DFT results

crystal; symmetry; functional; remark; volume [Å³ per atom]; experimental value
PtHf3Se8; P-3m1; BEEF-vdW; -; 26.9; -
Mg2Cd2HgTe5; Imm2; MACE-MPA-0 (machine-learned potential); -; 36.0; -
CoAu3; P4/mmm; r²SCAN; not the ground state; 16.2; -
Al2ScBN4; Pm; LDA; -; 9.9; -
chalcopyrite silver indium telluride; -; PBEsol+D3(BJ); -; 31.8; volume = 33.02 Å³/atom (diffraction)
Al3PAsSb; C222; HSE06; -; 24.0; -
antiperovskite PtCr3N; -; revTPSS; "not the ground state; doubtful"; 11.0; -
Mg2K2PSb; P4mm; PET-OMat-S (machine-learned potential); -; 29.0; -